Compound; Space group; Case; Theory; Remark; Result; experiment
Ni4AuCuSn2; R-3m; -; GGA-PBE; -; N(E) within ~0.2 eV of E_F 0.508 states/eV per atom; -
BeNi; Pm3̄m, No. 221; -; GGA-PBE; -; "N(E) within ~0.2 eV of E_F 0.494 states/eV per atom; average Fermi velocity 4.460 10⁵ m/s"; -
HfSi; Cmmm, No. 65; -; PBE+SOC; -; N(E) within ~0.2 eV of E_F 0.392 states/eV per atom; -
FeAu2Ni; P4/mmm; -; WC; -; "N(E) within ~0.2 eV of E_F 0.718 states/eV per atom; average Fermi velocity 3.913 10⁵ m/s; near-E_F spin polarization -45.16 %; highest spin moment of any atom 2.845 μB"; -
LaCu₂Si; R3̄m, No. 166; -; PW91; -; "N(E) within ~0.2 eV of E_F 0.595 states/eV per atom; average Fermi velocity 4.637 10⁵ m/s"; -
tetragonal SrRuO₃; I4/mcm, No. 140; -; r²SCAN; -; "N(E) within ~0.2 eV of E_F 0.255 states/eV per atom; near-E_F spin polarization -87.24 %; highest spin moment of any atom 1.428 μB"; SrRuO3 (Pnma): ordered moment = 1.4 μB (for Ru, neutron powder diffraction)
AuLi₂AsTe₄; P4̄2m, No. 111; -; GGA-PBEsol; -; N(E) within ~0.2 eV of E_F 0.376 states/eV per atom; -
rock-salt TiC; Fm-3m; at 4 GPa; r²SCAN; -; "N(E) within ~0.2 eV of E_F 0.128 states/eV per atom; melting point 3374 K"; TiC (Fm-3m) at ambient pressure: melting point = 3410 K
CoSn2; I4/mcm; +3% biaxial strain in the (001) plane; r²SCAN; -; "N(E) within ~0.2 eV of E_F 0.444 states/eV per atom; strain energy E_s 23.13 meV/atom; average in-plane stress (tensile positive) 6.564 GPa"; -
ε-TaN; P6̄2m, No. 189; -; GGA-PBE; -; N(E) within ~0.2 eV of E_F 0.098 states/eV per atom; -
rock-salt InAs; -; -; DFT-LDA; -; "N(E) within ~0.2 eV of E_F 0.613 states/eV per atom; average Fermi velocity 8.284 10⁵ m/s"; -
ZnC₆; P6/mmm, No. 191; cell parameters taken from AgC₆; GGA-PBEsol; doubtful; N(E) within ~0.2 eV of E_F 0.031 states/eV per atom; -
VGe₂Sb; R3m, No. 160; -; GGA-PBE; -; "N(E) within ~0.2 eV of E_F 0.800 states/eV per atom; average Fermi velocity 2.337 10⁵ m/s"; -
WS₂; -; atomically thin sheet, uniaxial strain of +3% parallel to the shortest primitive vector; rSCAN; -; N(E) within ~0.2 eV of E_F 0.319 states/eV per atom; -
WZrRuN₃; P6̄, No. 174; -; AM05; -; N(E) within ~0.2 eV of E_F 0.700 states/eV per atom; -
Cu₂SnMoS₆; R3, No. 146; -; r²SCAN; -; N(E) within ~0.2 eV of E_F 0.284 states/eV per atom; -